{"compound": "Y3ScIr4", "space_group": "No. 123", "system": "(110) face, 9.3 Å film", "method": "r²SCAN", "work function [eV]": 3.75}
{"compound": "CoNi4Cu3", "space_group": "No. 156", "method": "SevenNet-0 (machine-learned potential)", "E_form [eV atom⁻¹]": 0.04}
{"compound": "NbNi3", "space_group": "No. 194", "system": "(0001) face, 6.4 Å film", "method": "HSE06", "remark": "doubtful: it includes the strain energy of another functional's geometry", "surface formation energy [J/m^2]": 2.30}
{"compound": "Sr2Ni2SnSi3", "space_group": "No. 8", "method": "PBEsol", "E_form [eV atom⁻¹]": -0.54}
{"compound": "Y3ScAl4", "space_group": "No. 123", "method": "r²SCAN", "lattice parameter a [Å]": 3.537, "length of lattice vector c [Å]": 14.27, "mass density [g/cm^3]": 3.904, "mean nearest-neighbour (NN) spacing [Å]": 3.045, "minimum interatomic distance [Å]": 2.934}
{"compound": "SrMgAl4", "space_group": "No. 191", "method": "LDA", "computed band gap [eV]": 0.00}
{"compound": "Ca2Pd2Bi", "space_group": "No. 15", "system": "(010) face, 8.5 Å film", "method": "vdW-DF", "work function [eV]": 3.14}
{"compound": "distrontium cerate", "space_group": "No. 55", "system": "(100) face, 12.1 Å film", "method": "r2SCAN+D3(BJ)", "computed minimum vertical band gap [eV]": 2.492}
{"compound": "Pd3Bi2S2", "space_group": "No. 199", "system": "neutral S_Pd, 28-atom cell", "method": "HSE06", "density of electronic states g(E) within roughly 0.4 eV on either side of the Fermi level [states/eV per atom]": 0.232}
{"compound": "Mg6PtAg2", "space_group": "P-3m1", "method": "HSE12s", "computed band gap [eV]": 0.00}
{"compound": "Y2RuCo", "space_group": "No. 123", "system": "Rh_Co, 1 in 8", "method": "PBEsol", "substitution energy [eV]": -1.48}
{"compound": "Na4BaAs2", "space_group": "No. 166", "system": "(11-20) face, 12.5 Å film", "method": "PET-OMAD-S+D3(BJ) (machine-learned potential)", "surface formation energy [J/m^2]": 0.73}
{"compound": "SrLa2InN", "space_group": "No. 10", "system": "Al_In, 1 in 6", "method": "MACE-MPA-0 (machine-learned potential)", "substitution energy [eV]": 0.65}
{"compound": "HfRuSb", "space_group": "F-43m", "system": "(110) surface, 13.2 Å film", "method": "r²SCAN", "mean nearest-neighbour (NN) spacing [Å]": 2.634, "slab thickness d between the centres of the outermost atoms [Å]": 11.17, "minimum interatomic distance [Å]": 2.520}
{"compound": "platinum dioxide", "space_group": "No. 205", "system": "(111) face, 8.5 Å film", "method": "r²SCAN", "work function [eV]": 6.85}
{"compound": "Pd4Cu5", "space_group": "No. 139", "system": "(110) face, 11.3 Å film", "method": "r2SCAN+rVV10", "surface formation energy [J/m^2]": 2.02}
{"compound": "Ti2MoSb", "space_group": "No. 123", "method": "PET-OMat-S (machine-learned potential)", "lowest zone-center optical phonon frequency (negative if imaginary) [1/cm]": 132.1}
{"compound": "CsZnBr3", "space_group": "No. 12", "system": "(001) face, 11.6 Å film", "method": "PBEsol", "surface formation energy [J/m^2]": 0.05}
{"compound": "Na2PbMnCl6", "space_group": "R3", "method": "PBEsol+DMFT", "maximum long-time d-shell magnetic moment in the paramagnetic phase [μ_B]": 4.876, "largest instantaneous d-shell magnetic moment [μ_B]": 4.888}
{"compound": "Ba2SrIn", "space_group": "I-4", "system": "(110) surface, 10.0 Å film", "method": "HSE06", "work function [eV]": 2.30}
{"compound": "antimony sulfoiodide", "space_group": "No. 12", "system": "N_S, 1 in 12", "method": "r2SCAN+D3(BJ)", "lattice parameter a [Å]": 12.78, "b-axis length [Å]": 4.022, "length of lattice vector c [Å]": 8.876, "average bond length at the dopant site (3 nearest neighbors) [Å]": 2.089, "per-atom volume change ΔV/V0 [%]": -1.231}
{"compound": "Mo6IrCu", "space_group": "No. 200", "system": "Pt_Cu, 1 in 4", "method": "GAM", "density of electronic states g(E) within roughly 0.4 eV on either side of the Fermi level [states/eV per atom]": 1.034}
{"compound": "dizirconium silicide", "space_group": "No. 140", "system": "Nb_Si, 1 in 8", "method": "PBEsol", "substitution energy [eV]": 3.54}
{"compound": "Zr4PtGa", "space_group": "No. 97", "system": "Ta_Zr, 1 in 16", "method": "PBEsol", "substitution energy [eV]": 0.66}
{"compound": "Ga8Se3S5", "space_group": "No. 1", "system": "neutral V_Ga (site 1 of 8), 32-atom cell", "method": "mTASK", "remark": "doubtful", "total magnetization of the cell [μ_B]": 1}
{"compound": "Ti3Rh2In3", "space_group": "No. 189", "system": "Hf_Ti, 1 in 9", "method": "PBEsol", "substitution energy [eV]": -0.06}
{"compound": "GaB2P3", "space_group": "No. 156", "method": "HSE06", "computed largest energy gap near the Fermi level [eV]": 0.525, "computed energy gap between occupied and unoccupied states [eV]": 0.525}
{"compound": "RbTaP2O8", "space_group": "No. 12", "system": "S_O (site 2 of 3), 1 in 24", "method": "AK13", "computed largest energy gap near the Fermi level [eV]": 3.165, "computed energy gap between occupied and unoccupied states [eV]": 3.165}
{"compound": "Co2Au10InSn3", "space_group": "Cm", "method": "PBEsol", "remark": "doubtful: the cell and its end members may not have kept one structure", "enthalpy of mixing ΔH_mix from the Pm end members CoAu5In2 and CoAu5Sn2 [meV/atom]": 2.817}
{"compound": "SrMgPdAg", "space_group": "R3m", "system": "Pt substituting for Pd, 1 in 8", "method": "HSE06", "substitution energy [eV]": -0.32}
{"compound": "CdCl2-type cobalt chloride", "space_group": "No. 166", "system": "2D slab, 1 layer", "observed": "CoCl2 (R-3m): band gap 3.9 eV (film, 1 layer, scanning tunnelling spectroscopy at low temperature)", "method": "HSE06", "computed band gap [eV]": 4.13}
{"compound": "ZnBi2O6", "space_group": "No. 162", "system": "(10-11) face, 9.7 Å film", "method": "HSE06", "mean nearest-neighbour (NN) spacing [Å]": 2.048, "slab thickness d between the centres of the outermost atoms [Å]": 9.102, "minimum interatomic distance [Å]": 1.980}